Task: estimate the GGA-PBEsol result for cubic CrAg₃Se₄ in No. 215.
Answer: cell volume per atom 28.0 A^3/atom

Q: What does GGA-PBEsol give for orthorhombic Sr₃CaS₃O in No. 38?
A: The relative permittivity εr (electronic contribution, averaged over directions) is 4.678 and the direction-averaged n(0) is 2.163.

Task: estimate the r²SCANh result for Al3B2P5 in Imm2.
Answer: calculated smallest valence-to-conduction band gap at the same k-point 1.411 eV

Q: What does HSEsol give for wurtzite cadmium(II) selenide ((10-10) biaxial strain, ε = -2%)?
A: The lowest optical phonon frequency at Γ (imaginary shown as negative) is 32.67 cm^-1.

Q: What does evGW@r²SCAN give for Ruddlesden-Popper Ba2ZrO4 in I4/mmm (-4.5% biaxial strain in the (001) plane, other dimensions held)?
A: The calculated smallest valence-to-conduction band gap at the same k-point is 5.197 eV.

Q: What does r²SCAN give for HfGeO4 in Cmmm?
A: The K0 is 242 GPa.
As measured, HfGeO4 (I41/a) has a bulk modulus of 242 GPa.

Task: estimate the PBEsol0 result for orthorhombic MgCdZn₃O₅ in No. 44.
Answer: calculated band gap 2.84 eV

Task: estimate the PET-OMAD-S (machine-learned potential) result for monoclinic In₃Al₂GaP₆ in No. 12.
Answer: Hill shear modulus 49.76 GPa, polycrystalline Young's modulus (Hill) 125.2 GPa, maximum phonon frequency at Γ (simulation cell) 325.3 cm^-1, ΔH_mix relative to InAlP₂ (R-3m) and InGaP₂ (R-3m) 0.473 meV atom⁻¹, Hill-averaged Poisson ratio 0.258 and speed of sound (longitudinal, polycrystalline) 5.531 km s⁻¹

Q: What does GGA-PBEsol give for MnCo2Pb in Fm-3m?
A: The formation energy from the elements is 0.26 eV/atom.

Q: What does LDA give for monoclinic CuCd₂InSe₄ in No. 8 ((010) biaxial strain, ε = +2%) (remark: without LO-TO splitting)?
A: The highest optical phonon frequency at Γ is 205 cm^-1.

Task: estimate the SevenNet-l3i5 (machine-learned potential) result for rhombohedral MgIn₂HfO₆ in No. 146 (-4.5% [11-20] uniaxial strain, lateral dimensions fixed).
Answer: lowest optical phonon frequency at Γ (imaginary shown as negative) 121.8 cm^-1

Task: estimate the r²SCAN result for hexagonal TaInSe₂ in No. 187.
Answer: mass per unit volume 7.890 g/cc, mean nearest-neighbour (NN) spacing 2.694 Å, lattice parameter a 3.431 Å, c 9.366 Å and mean distance d_avg of the 2 nearest atoms from the In site 3.021 Å

Q: What does GGA-PBEsol give for tetragonal AgZnSbO₄ in No. 82 (at the lattice parameters of AgZnPO₄)?
A: The density of states N(E) averaged over approximately EF ± 0.2 eV is 0.241 states/eV per atom.

Q: What does HISS give for monoclinic In₃S₂ in No. 12?
A: The calculated band gap is 0.00 eV.

Q: What does r²SCAN give for monoclinic ordered Sn₀.₂₅Si₀.₇₅ in No. 8 ((001) biaxial strain, ε = -1.5%)?
A: The E(ε) − E(0) is 5.378 meV atom⁻¹ and the mean in-plane stress (negative in compression) is -2.504 GPa.

Q: What does r²SCAN give for GeSi5 in I-4m2?
A: The lowest optical phonon frequency at Γ (imaginary shown as negative) is 124.2 cm^-1, the average lattice thermal conductivity at 300 K is 69.69 W m⁻¹ K⁻¹, the lattice contribution to the thermal conductivity normal to the c axis at 300 K is 76.04 W m⁻¹ K⁻¹ and the orientation-averaged phonon thermal conductivity at 300 K for isotopically pure material is 77.79 W m⁻¹ K⁻¹.

Task: estimate the r²SCAN result for orthorhombic V₂B₃ in No. 63 ((001) biaxial strain, ε = -1%).
Answer: lattice parameter a 2.992 Å, lattice parameter b 18.16 Å, c 2.980 Å, mass per unit volume 5.511 g/cc, mean nearest-neighbour (NN) spacing 1.926 Å and smallest first-neighbour distance of boron 1.711 Å
Measurements on V2B3 (Cmcm) find a = 3.06, b = 18.429, c = 2.984 Å (diffraction, on the paper's own axes).

Q: What does HSE give for rhombohedral ordered Cd₀.₂Zn₀.₈O in No. 160 ((0001) biaxial strain, ε = +3%)?
A: The lattice parameter a is 3.390 Å, the c is 39.70 Å, the mass per unit volume is 5.723 g/cc, the mean nearest-neighbour (NN) spacing is 1.998 Å, the smallest first-neighbour distance of oxygen is 1.963 Å and the longest O bond length in the first coordination shell is 2.222 Å.

Q: What does GGA-PBEsol give for CdMnSe2 in Pmm2 (remark: not the ground state)?
A: The lowest optical phonon frequency at Γ (imaginary shown as negative) is 29.69 cm^-1.

Task: estimate the SCAN+rVV10 result for tetragonal Mg₂Y in No. 139.
Answer: formation energy from the elements -0.06 eV/atom
When Mg2Y (P63/mmc) is measured, the formation enthalpy is -42.61 kJ/mol (calorimetry).

Task: estimate the evGW0@PBEsol result for TiGeO4 in Pmc21.
Answer: calculated smallest valence-to-conduction band gap at the same k-point 6.199 eV

Task: estimate the r²SCAN result for tetragonal MgCdHg₂S₄ in No. 121.
Answer: mass per unit volume 5.539 g/cc, mean nearest-neighbour (NN) spacing 2.492 Å, lattice parameter a 5.865 Å, c 11.61 Å and mean distance d_avg of the 4 nearest atoms from the S site 2.532 Å

Q: What does GGA-PBEsol give for BaAg2Sn3 in P6/mmm (remark: without LO-TO splitting)?
A: The highest optical phonon frequency at Γ is 161 cm^-1.

Q: What does GGA-PBEsol give for hexagonal GaAl₂N₃ in No. 186 ((0001) biaxial strain, ε = -1%)?
A: The E(ε) − E(0) is 3.181 meV atom⁻¹ and the mean in-plane stress (negative in compression) is -4.664 GPa.

Task: estimate the evGW0@r²SCAN result for rhombohedral CdSiS₃ in No. 148 (at the lattice parameters of ZnSiS₃).
Answer: calculated band gap 2.35 eV

Q: What does GGA-PBEsol give for tetragonal VPdNi₂Ge₂ in No. 99 (under an applied pressure of 5 GPa)?
A: The cell volume per atom is 12.8 A^3/atom.

Task: estimate the HSE result for tetragonal Sr₂PtAuN in No. 123 (remark: doubtful: it includes the strain energy of another functional's geometry).
Answer: formation energy from the elements -0.65 eV/atom

Task: estimate the r²SCAN result for Ta2Si3C5 in P3m1 (-0.75% uniaxial strain along [0001]).
Answer: density of states N(E) averaged over approximately EF ± 0.2 eV 0.275 states/eV per atom, E(ε) − E(0) 0.720 meV atom⁻¹ and uniaxial stress σ (positive in tension) -2.734 GPa

Task: estimate the PET-OMat-S (machine-learned potential) result for PdCo8 in I4/mmm (remark: without LO-TO splitting).
Answer: highest optical phonon frequency at Γ 263 cm^-1

Task: estimate the HSE result for AgPt in P4/nmm (on the lattice of RuPt).
Answer: lowest optical phonon frequency at Γ (imaginary shown as negative) 106.8 cm^-1

Q: What does optB88-vdW give for trigonal HfSn₂Te₆ in No. 164 ((0001) biaxial strain, ε = +2%)?
A: The cell volume per atom is 33.7 A^3/atom.

Q: What does PBEsol+D3 give for tetragonal KRbS in No. 131?
A: The cell volume per atom is 33.9 A^3/atom.